rhombohedral PbAgBr$_3$(10$\bar{1}$4) in R3c by r2SCAN+rVV10 → surface energy 0.33 J/m²
monoclinic AgSbTe in C2/m by r2SCAN meta-GGA → density 6.69 g/cm³, energy above competing phases 46 meV/atom, cohesive energy 2.60 eV/atom, states at Fermi level 0.20 per eV per atom
tetragonal BeSr$_2$Si$_2$O$_7$(101) in P$\bar{4}$2$_1$m by r2SCAN meta-GGA → surface energy 1.06 J/m²
cubic Mn$_2$CuTe$_4$ in Fd$\bar{3}$m by r2SCAN meta-GGA → net magnetic moment 1.02 μB per atom
orthorhombic GaHo$_3$S$_6$ in Cmc2$_1$ by r2SCAN+rVV10 → formation energy -2.04 eV per atom
chalcopyrite ZnGeSb$_2$(116) by r2SCAN meta-GGA → surface energy 0.57 J/m²
triclinic Ni$_3$Na$_2$O$_5$ in P$\bar{1}$ by r2SCAN+U → swelling on filling with Li 20.1 %, mean voltage on filling with Li 1.74 V, energy above rivals once filled with Li 54 meV per atom, Li atoms taken up per formula unit 1, mean binding energy of Li in the voids 1.74 eV
W2In in P-3m1, (01-11) surface by r2SCAN meta-GGA → adsorption energy of whole N2 in r2SCAN -0.82 eV
tetragonal WFe$_2$O$_6$ in P4$_2$/mnm by r2SCAN+U+rVV10 → bulk modulus 219 GPa
orthorhombic Ga$_6$Ru$_5$Mg(123) in Immm by r2SCAN meta-GGA → surface energy 1.60 J/m²
trigonal Y$_2$CaTe$_3$ in P$\bar{3}$m1 by r2SCAN+rVV10 → density 5.56 g/cm³, energy above competing phases 19 meV/atom, cohesive energy 4.73 eV/atom, states at Fermi level 0.36 per eV per atom
orthorhombic CoScSi(101) in Pnma by RPBE → adsorption energy of N by RPBE -0.86 eV
B<sub>2</sub>HfO<sub>6</sub>Sr in No. 148, (01-12)-oriented surface by r2SCAN meta-GGA → ionization potential 7.52 eV
tetragonal SnGa$_2$MgN$_4$ in I$\bar{4}$2m by r2SCAN meta-GGA → formation energy -0.53 eV per atom
rhombohedral InZnAsSe in R3m, F interstitial defect (F$_{i}$) by the study of a defect (r2SCAN+rVV10, against HSE06's band edges) → defect's formation energy in mid-gap, under the growth that favours it 0.64 eV, interstitial's formation energy in mid-gap, from its element -2.89 eV
orthorhombic Ag$_2$GeS$_3$ in Cmc2$_1$ by r2SCAN+rVV10 → volume 22.0 Å³ per atom [measured: volume 22.06 Å³/atom (diffraction)]